Simulation summary

| Compound | Space group | Case | Method | Remark | Result | expt. |
|---|---|---|---|---|---|---|
| ZnAlSbSe | R3m | - | PET-MAD-S 1.6 (machine-learned potential) | - | average volume per atom 26.3 A^3/atom | - |
| La2ScAlO6 | R-3 | - | PET-OMat-S (machine-learned potential) | - | C44 75.67 GPa; Hill-averaged Poisson ratio 0.286; polycrystalline longitudinal sound velocity 6.779 km/s; speed of sound (shear waves, polycrystal) 3.712 km/s; Debye temperature from elastic wave velocities 533.6 K | - |
| PbZnS2 | Pmn21 | under an applied pressure of 1 GPa | HSE06 hybrid DFT | - | calculated band gap 1.12 eV | - |
| KNa2CaH5 | Immm | - | HSE06 hybrid DFT | - | calculated band gap 3.86 eV | - |
| Ba2LuTaO6 | Fm-3m | - | HISS+SOC | without LO-TO splitting | top zone-centre optical mode 862 cm-1 | - |
| CsKRb2Mg4As4 | I4mm | - | r2SCAN+D3(BJ)-ATM+SOC | - | hole effective mass (harmonic mean over directions) 0.660 m₀ | - |
| InBiO2 | P63/mmc | -1.2% biaxial strain in the (11-20) plane | r2SCAN meta-GGA | without LO-TO splitting | top zone-centre optical mode 545 cm-1 | - |
| Ti2TaCN2 | Imm2 | - | r2SCAN+rVV10 | - | average DOS within approximately ±0.2 eV of the Fermi level 0.355 states/eV per atom; ħω_p (directional average) 6.681 eV; direction-averaged ρλ 8.145 10⁻¹⁶ Ω m² | - |
| Mo | - | +0.8% equibiaxial strain in (111) | r2SCAN meta-GGA | - | in-plane ρλ product 6.269 10⁻¹⁶ Ω m²; bulk resistivity × MFP, c direction 6.329 10⁻¹⁶ Ω m²; E_strain 2.803 meV/atom; half-trace of the in-plane stress tensor (compression negative) 3.404 GPa | - |
| MgCd2S3 | P-3m1 | +4.5% equibiaxial strain in (0001) | HSE06 hybrid DFT | - | calculated smallest valence-to-conduction band gap at the same k-point 2.413 eV | - |
| NaLi5H4At2 | C222 | - | r2SCAN meta-GGA | - | average volume per atom 16.1 A^3/atom | - |
| NiAgCu2 | P4mm | - | GGA-PBEsol | - | average volume per atom 12.4 A^3/atom | - |
| BaSiN2 | I-42d | +0.8% equibiaxial strain in (110) | GW (G0W0 from r2SCAN) | - | calculated band gap 3.23 eV | unstrained BaSiN2 (Cmce): optical gap 4.1 eV (roughly, at an unstated temperature) |
| Cu2ZnCl4 | I-42m | - | SCAN+rVV10 | - | heat of formation -0.91 eV per atom | - |
| Ba2ScO3 | Immm | +0.75% [001] uniaxial strain | r2SCAN+SOC | - | average DOS within approximately ±0.2 eV of the Fermi level 0.121 states/eV per atom; E_strain 0.414 meV/atom; axial stress under uniaxial loading (tensile positive) 0.945 GPa | - |
| Rb2ZrCl6 | R-3 | +1.2% equibiaxial strain in (11-20) | rVV10 | - | E_strain 0.864 meV/atom; half-trace of the in-plane stress tensor (compression negative) 0.397 GPa | - |
| Ga7P4Sb3 | R3m | - | r2SCAN meta-GGA | without LO-TO splitting | top zone-centre optical mode 364 cm-1 | - |
| Cd2Zn2Se3Te | Cm | - | GGA-PBEsol | - | hole effective mass (harmonic mean over directions) 0.162 m₀ | - |
| RbHS | Cmcm | +2% biaxial strain in the (001) plane, other dimensions held | BEEF-vdW | - | calculated smallest valence-to-conduction band gap at the same k-point 3.048 eV | - |
| Sr2CrO2Cl2 | I4/mmm | using the Sr2CoO2Cl2 cell parameters | GGA-PBEsol | without LO-TO splitting | top zone-centre optical mode 555 cm-1 | - |
| CuAg3 | Pm-3m | on the lattice of PdAg3 | r2SCAN+SOC | - | average DOS within approximately ±0.2 eV of the Fermi level 0.269 states/eV per atom | - |
| Ni4Sn5Ge3 | P-43m | +2.4% axial strain along [001] at fixed cross-section | PET-OMat-S (machine-learned potential) | - | minimum optical phonon frequency ω_min at the Γ point (imaginary modes negative) 33.30 cm-1 | - |
| Ta2AgAl5 | P4/mmm | - | BEEF-vdW | - | heat of formation -0.08 eV per atom | - |
| L12 Pt3In | Pm-3m | +1.2% uniaxial strain along [001] | r2SCAN meta-GGA | - | minimum optical phonon frequency ω_min at the Γ point (imaginary modes negative) 96.93 cm-1 | - |